Simulation summary

Calculations on Hf2CN4 [P-3m1] with MGGAC yield a calculated VBM–CBM gap of 3.02 eV.
With r²SCAN+D3(BJ), we obtain for L12 InPt$_3$ (+1.6% (111) biaxial strain) a calculated VBM–CBM gap of 0.00 eV. In experiments on unstrained InPt3 (Cu3Au type, Pm-3m), the band gap is 0 eV (a metal, no gap).
Calculations on PdSn2 [Fm-3m] with DFT (r2SCAN) yield a calculated VBM–CBM gap of 0.00 eV. Experiment gives PdSn2 (I41/acd) a band gap of 0 eV (a metal, no gap).
Calculations on Cu$_4$Zr$_6$TiSc [#107] (-1.2% (001) biaxial strain) with DFT (r2SCAN) yield a calculated VBM–CBM gap of 0.00 eV.
Calculations on CaCu$_2$GeS$_4$ [#121] with hybrid DFT (HSE06) yield a calculated VBM–CBM gap of 2.52 eV.
With hybrid DFT (HSE06), we obtain for PbBaF$_6$ [#148] a calculated VBM–CBM gap of 5.35 eV.
Calculations on PbRhTa [#216] with hybrid DFT (HSE06) yield a calculated VBM–CBM gap of 1.53 eV.
With WC, we obtain for γ′-Ni3Al [Pm-3m] (+1% uniaxial strain along [001]) a calculated VBM–CBM gap of 0.00 eV. In experiments on unstrained Ni3Al (Cu3Au type, Pm-3m), the band gap is 0 eV (a metal, no gap).
With PBEsol+D3(BJ), we obtain for Bi$_2$SrO$_6$ [#162] a calculated VBM–CBM gap of 0.92 eV. In experiments on it, the optical gap is 2.0 eV (diffuse reflectance).
Calculations on GaCuAg$_4$As [#123] with DFT (r2SCAN) yield a calculated VBM–CBM gap of 0.00 eV.
With HSEsol, we obtain for Sn3Ge2Si3 [Cm] a calculated VBM–CBM gap of 0.52 eV.
Calculations on Ga$_2$InP$_3$ [#36] (+2.4% biaxial strain parallel to (100), zero out-of-plane strain) with hybrid DFT (HSE06) yield a calculated VBM–CBM gap of 1.67 eV.